WMoO6 (Pmma)
functional: PBE
lattice parameter along the a axis: 7.539 Å
unit-cell parameter b: 7.538 Å
unit-cell edge length c: 4.068 Å
volumetric mass density: 5.399 g/cc
mean nearest-neighbor separation: 1.822 Å
shortest W nearest-neighbour distance: 1.760 Å

ScAgC2 (P4/nmm), at 6 GPa
functional: PBE
lattice parameter along the a axis: 3.564 Å
unit-cell edge length c: 7.818 Å
volumetric mass density: 5.913 g/cc
mean nearest-neighbor separation: 1.794 Å
shortest Ag nearest-neighbour distance: 2.385 Å
maximum first-shell bond length around silver: 2.520 Å

high quartz (SiO2), -3% biaxial strain in the (0001) plane
functional: PBEsol
lattice parameter along the a axis: 4.934 Å
unit-cell edge length c: 5.760 Å
volumetric mass density: 2.465 g/cc
mean nearest-neighbor separation: 1.610 Å
shortest O nearest-neighbour distance: 1.610 Å
maximum first-shell bond length around oxygen: 1.610 Å
measured: unstrained SiO2 (high quartz, P6222): density 2.52 g/cm³ (theoretical density, high-temperature phase); unstrained SiO2 (high-quartz, P6422): a = 5.02, c = 5.48 Å (high-temperature form)

WMo3S6Se2 (Pm), +1% uniaxial strain along [010]
functional: r²SCAN+D3(BJ)
lattice parameter along the a axis: 5.528 Å
unit-cell parameter b: 3.235 Å
unit-cell edge length c: 12.52 Å
volumetric mass density: 6.096 g/cc
mean nearest-neighbor separation: 2.418 Å
shortest Se nearest-neighbour distance: 2.521 Å

SiGe (Pmma), at 1.5 GPa
functional: PBEsol
lattice parameter along the a axis: 3.903 Å
unit-cell parameter b: 3.914 Å
unit-cell edge length c: 5.517 Å
volumetric mass density: 3.969 g/cc
mean nearest-neighbor separation: 2.374 Å
shortest Si nearest-neighbour distance: 2.355 Å

WS2 (P63/mmc), +3% biaxial strain in the (0001) plane
functional: PBE+D3(BJ)
lattice parameter along the a axis: 3.249 Å
unit-cell edge length c: 12.03 Å
volumetric mass density: 7.490 g/cc
mean nearest-neighbor separation: 2.428 Å
shortest S nearest-neighbour distance: 2.428 Å
maximum first-shell bond length around sulfur: 2.428 Å
measured: unstrained WS2 (C7, P63/mmc): a = 3.16, c = 12.3 Å; unstrained WS2 (tungstenite, P63/mmc): density 7.7325 g/cm³ (X-ray)

B20 RuSi
functional: LDA
lattice parameter along the a axis: 4.664 Å
volumetric mass density: 8.456 g/cc
mean nearest-neighbor separation: 2.364 Å
d_min(Ru–any atom): 2.364 Å
measured: a = 4.701 Å (powder), density 8.25 g/cm³ (FeSi type)

Lu2YSc3O9 (P3m1), -3% biaxial strain in the (0001) plane
functional: r²SCAN
lattice parameter along the a axis: 3.398 Å
unit-cell edge length c: 17.65 Å
volumetric mass density: 6.752 g/cc
mean nearest-neighbor separation: 2.137 Å
shortest Y nearest-neighbour distance: 2.117 Å
maximum first-shell bond length around yttrium: 2.117 Å

Nd2Ni3Ge2 (Pmma)
functional: PBE
lattice parameter along the a axis: 9.313 Å
unit-cell parameter b: 4.041 Å
unit-cell edge length c: 6.872 Å

AuScCl4 (C2/m), at 6 GPa
functional: PBE+D3(BJ)
lattice parameter along the a axis: 10.97 Å
unit-cell parameter b: 3.623 Å
unit-cell edge length c: 6.373 Å
volumetric mass density: 5.113 g/cc
mean nearest-neighbor separation: 2.493 Å
shortest Cl nearest-neighbour distance: 2.465 Å

TiSn2S6, freestanding sheet
functional: PBEsol
lattice parameter along the a axis: 3.552 Å
unit-cell parameter b: 18.69 Å
mean nearest-neighbor separation: 2.490 Å
distance between the outermost atomic planes: 2.959 Å
shortest Ti nearest-neighbour distance: 2.442 Å
maximum first-shell bond length around titanium: 2.466 Å

SmMnCu4In (Pnma)
functional: PBE
lattice parameter along the a axis: 8.458 Å
unit-cell parameter b: 5.034 Å
unit-cell edge length c: 10.80 Å

Sn3Si3N8 (Pm), +2.4% biaxial strain in the (010) plane
functional: r²SCAN
lattice parameter along the a axis: 8.398 Å
unit-cell parameter b: 3.113 Å
unit-cell edge length c: 8.417 Å
volumetric mass density: 4.762 g/cc
mean nearest-neighbor separation: 1.831 Å
shortest N nearest-neighbour distance: 1.733 Å

MgAl (R-3m)
functional: PBEsol
lattice parameter along the a axis: 3.040 Å
unit-cell edge length c: 14.36 Å
volumetric mass density: 2.224 g/cc
mean nearest-neighbor separation: 2.968 Å

Ga4PAs3 (Pmm2)
functional: PBEsol
lattice parameter along the a axis: 3.966 Å
unit-cell parameter b: 7.934 Å
unit-cell edge length c: 5.591 Å
volumetric mass density: 5.047 g/cc
mean nearest-neighbor separation: 2.405 Å

Mo2S3Te (Pmn21)
functional: rev-vdW-DF2
lattice parameter along the a axis: 3.252 Å
unit-cell parameter b: 13.14 Å
unit-cell edge length c: 5.593 Å
volumetric mass density: 5.774 g/cc
mean nearest-neighbor separation: 2.461 Å

Ag6GeCrS8 (Pm)
functional: PBEsol
lattice parameter along the a axis: 6.553 Å
unit-cell parameter b: 7.672 Å
unit-cell edge length c: 6.721 Å
volumetric mass density: 5.054 g/cc
mean nearest-neighbor separation: 2.276 Å
interaxial angle β in the conventional cell: 90.85 deg

corundum-type Ti2O3, -0.5% uniaxial strain along [11-20]
functional: PBE
lattice parameter along the a axis: 5.102 Å
volumetric mass density: 4.537 g/cc
mean nearest-neighbor separation: 2.019 Å
measured: unstrained Ti2O3 (corundum type, R-3c): density 4486 kg/m³; unstrained Ti2O3 (corundum, R-3c): a = 5.149, c = 13.642 Å (298 K)

SmRuSi (P4/nmm), +2.4% biaxial strain in the (001) plane
functional: PBEsol
lattice parameter along the a axis: 4.304 Å
unit-cell edge length c: 6.544 Å
volumetric mass density: 7.656 g/cc
mean nearest-neighbor separation: 2.633 Å
shortest Ru nearest-neighbour distance: 2.426 Å
maximum first-shell bond length around ruthenium: 2.426 Å
measured: unstrained SmRuSi (P4/nmm): a = 4.183, c = 6.686 Å (diffraction)

K2SnGeCl6 (P4/mmm), at 2 GPa
functional: PBEsol
lattice parameter along the a axis: 5.220 Å
unit-cell edge length c: 10.43 Å
volumetric mass density: 2.817 g/cc
mean nearest-neighbor separation: 2.772 Å
shortest Cl nearest-neighbour distance: 2.515 Å
maximum first-shell bond length around chlorine: 2.701 Å

tetragonal CuMnAs, -1.5% biaxial strain in the (001) plane
functional: PBE
lattice parameter along the a axis: 3.628 Å
unit-cell edge length c: 6.489 Å
volumetric mass density: 7.519 g/cc
mean nearest-neighbor separation: 2.463 Å
shortest Mn nearest-neighbour distance: 2.421 Å
maximum first-shell bond length around manganese: 2.914 Å
measured: CuMnAs (P4/nmm): a = 3.82, c = 6.318 Å (film, X-ray diffraction)

Zr3Ti4N7 (Immm), -3% biaxial strain in the (100) plane
functional: PBE
lattice parameter along the a axis: 3.176 Å
unit-cell parameter b: 4.297 Å
unit-cell edge length c: 21.19 Å
volumetric mass density: 6.468 g/cc
mean nearest-neighbor separation: 2.134 Å
shortest Ti nearest-neighbour distance: 2.121 Å

NbWSi4 (P21/m), +1.2% biaxial strain in the (001) plane
functional: PBEsol
lattice parameter along the a axis: 4.653 Å
unit-cell parameter b: 4.624 Å
unit-cell edge length c: 7.905 Å
volumetric mass density: 7.597 g/cc
mean nearest-neighbor separation: 2.622 Å
shortest W nearest-neighbour distance: 2.616 Å

1T-PdTe2, +1% biaxial strain in the (0001) plane
functional: PBE
lattice parameter along the a axis: 4.130 Å
unit-cell edge length c: 5.146 Å
volumetric mass density: 7.900 g/cc
mean nearest-neighbor separation: 2.739 Å
shortest Pd nearest-neighbour distance: 2.739 Å
maximum first-shell bond length around palladium: 2.739 Å
measured: unstrained PdTe2 (Cd(OH)2 (C6) type, P-3m1): density 8.3 g/cm³ (single crystal, X-ray density); unstrained PdTe2 (Cd(OH)2 type, P-3m1): a = 4.037, c = 5.126 Å (293 K, X-ray powder diffraction)